Calculated properties

r2SCAN meta-GGA run on Li2SiTeO6 (space group R3) finished: B0 = 186 GPa
r2SCAN meta-GGA run on La2AsTe (space group #194) finished: B0 = 63 GPa
r2SCAN meta-GGA run on CsHg4As3 (space group P4/mmm) finished: B0 = 27 GPa
r²SCAN+rVV10 run on Cs5S2Cl (space group Pna21) finished: B0 = 14 GPa
r2SCAN meta-GGA run on Cr2BC (space group Cmcm) finished: B0 = 260 GPa
r²SCAN+U run on Mn2O3(OH) (space group P21/m) finished: B0 = 142 GPa
r2SCAN meta-GGA run on wurtzite-kesterite Ag2ZnSiS4 finished: B0 = 67 GPa
r2SCAN meta-GGA run on GdS2 (space group #14) finished: B0 = 83 GPa
r²SCAN+rVV10 run on tetragonal CsN3 (space group I4/mcm) finished: B0 = 21 GPa; vs experiment: bulk modulus = 18 GPa (powder, 295 K, synchrotron XRD in a diamond anvil cell)
r2SCAN meta-GGA run on CrNiPt (space group #44) finished: B0 = 195 GPa
r2SCAN meta-GGA run on Eu2Pt2Cd (space group #71) finished: B0 = 79 GPa
r2SCAN meta-GGA run on Pd6Al2Si (space group #189) finished: B0 = 164 GPa
r2SCAN meta-GGA run on BaMo3O3N2 (space group #115) finished: B0 = 229 GPa
GGA-PBE run on Ta6AlSn (space group Pm-3) finished: B0 = 179 GPa
r²SCAN+U run on BeFe2(TeO3)4 (space group #9) finished: B0 = 35 GPa
GGA-PBE run on CuAl3O6 (space group #146) finished: B0 = 211 GPa